crystal  space group  case  method  remark  result  experimental value
GaIn3Te2Se2  P3m1  arsenic atom occupying a tellurium lattice site (As_Te) (next to 3 Ga), sublattice concentration 1/8  PBE+D3(BJ)  -  a 4.109 Å; c lattice constant 16.34 Å; mean distance between the dopant and its 3 nearest neighbours 2.479 Å; relative change in volume per atom -2.154 %  -
Zr2Ca2SO5  Pmn21  -  PBEsol  doubtful: it includes the strain energy of another functional's geometry  mixing energy relative to CaZrO3 and CaZrS3 in the Pnma structure 46.82 meV/atom  -
mackinawite (FeS)  -  free-standing 2D crystal, 1-layer slab  PBE+rVV10L  -  density of states within about 0.2 eV of the Fermi energy 0.522 states/eV per atom  -
Ti4Ge3Si5  C2  neutral Ti-on-Ge antisite (site 3 of 3), 36-atom cell, from the pure elements  SevenNet-0 (machine-learned potential)  -  E_f -0.54 eV  -
SnTaS2Se2  Pm  free-standing 2D crystal, 1-layer slab  r²SCAN+D3(BJ)  -  computed energy gap 0.00 eV  -
BGaAlP3  Imm2  -  HSE06@PBE  -  computed minimum direct energy gap 1.571 eV  -
alpha-Ti  -  (11-20) face, 5.9 Å slab  PBEsol  doubtful: it includes the strain energy of another functional's geometry  surface energy γ 2.28 J m-2  Ti (P63/mmc): mean surface energy = 1.7 J/m²
VHfO4  Pc  -  PW91  -  max. atomic spin moment ms 0.992 μ_B  -
FeLaSi  P4/nmm  nickel atom occupying an iron lattice site (Ni_Fe), sublattice concentration 1/8  PBEsol  doubtful: it includes the strain energy of another functional's geometry  substitutional energy -0.47 eV  -
ordered Cd0.5Zn0.5Cl2  C2/m  free-standing 2D crystal, 2-layer slab  PBEsol+D3(BJ)  -  electron affinity χ 4.04 eV  -
HgCd4MgSe4S2  Cm  -  AM05  -  average electron effective mass 0.09 m₀  -
In4NAs3  R3m  -  LDA  -  atomic volume 24.0 Å3/atom  -
NbTaSc2O8  Immm  -  B3LYP  -  computed energy gap 4.03 eV  -
Li3Sb  P63/mmc  (11-20) face, 4.6 Å slab  PBE+D3  -  computed energy gap 0.85 eV  bulk Li3Sb (α, Na3As type, P63/mmc): band gap = 1.0 eV (thermal gap, approximate)
Cu2NI  I-4m2  (100) face, 5.3 Å slab  PET-OMAD-S (machine-learned potential)  -  surface energy γ 0.43 J m-2  -
Ti4CN  Cmmm  (100) surface, 7.1 Å film  PBEsol  -  density of states within about 0.2 eV of the Fermi energy 1.012 states/eV per atom  -
AlGe2TaO8  I-4m2  -  LDA  -  highest Γ-point phonon frequency of the simulation cell 1018 1/cm  -
Al2GaInAs2Sb2  Pm  tin atom occupying an aluminum lattice site (Sn_Al) (next to 3 As and 1 Sb), at a (001) biaxial strain of +1.2% (ordered structure's axes), site fraction 1/8  PBE  -  a 7.487 Å; b-axis lattice constant 4.358 Å; c lattice constant 7.550 Å; mean distance between the dopant and its 4 nearest neighbours 2.805 Å; relative change in volume per atom 0.458 %  -
CaTiN2  I-42d  -  LDA  -  enthalpy of formation -1.67 eV atom⁻¹  -
rock salt ZrC  -  neutral nitrogen in an interstitial position (N_i), periodic cell with 32 atoms  PBEsol  -  density of states within about 0.4 eV of the Fermi energy 0.235 states/eV per atom  -
wurtzite AlN  -  neutral lithium in an interstitial position (Li_i), 48-site supercell, all Δμ = 0 relative to the elemental phases  LDA  doubtful: it includes the strain energy of another functional's geometry  E_f 3.48 eV  -
CdHgZn3S5  R3m  -  SevenNet-0 (machine-learned potential)  -  modulus of rigidity (Hill average) 20.67 GPa; Hill-averaged Young's modulus 55.68 GPa; C11 92.42 GPa; C12 45.03 GPa; C13 39.68 GPa; C33 112.2 GPa  -
ZrHfCN  P3m1  -  PET-MAD-S 1.6 (machine-learned potential)  -  C44 105.7 GPa  -
NiTiSi4  R-3m  (11-20) face, 5.5 Å slab  PBE  doubtful: it includes the strain energy of another functional's geometry  surface energy γ 1.47 J m-2  -
YAuSn  P63mc  (10-10) surface, 4.1 Å film  PBE  -  surface energy γ 1.11 J m-2  -
Fe2As  P4/nmm  (001) surface, 17.3 Å film  revPBE  -  computed energy gap 0.00 eV  bulk Fe2As (P4/nmm): band gap = 0 eV (metallic, no gap)
ZnMgGeO4  Imma  neutral vacancy on the germanium sublattice (V_Ge), periodic cell with 28 atoms  LAK  -  total magnetization of the cell 4 μ_B; max. atomic spin moment ms 0.417 μ_B  -
ScCu2InO4  P-3m1  neutral Sc-on-In antisite, under -1% of biaxial strain in the (0001) plane, 32-atom cell  PBE  -  computed maximum gap around the Fermi energy 1.018 eV; computed HOMO-LUMO energy gap ΔEHL 1.018 eV  -
Ga4TeSSe2  P3m1  -  r²SCAN+D3(BJ)  -  atomic volume 25.2 Å3/atom  -
β-TaNO  -  (001) face, 5.2 Å slab  PBE0@PBE  -  computed minimum direct energy gap 3.798 eV  bulk TaNO (P21/c): smallest direct gap = 2.67 eV (powder, optical)
SiGe2C5  I-42m  -  SCAN  -  enthalpy of formation 0.47 eV atom⁻¹  -
WO3  P-421m  neutral interstitial oxygen (O_i), 32-atom supercell, O-rich conditions  PBE  doubtful: it includes the strain energy of another functional's geometry  E_f 3.39 eV  -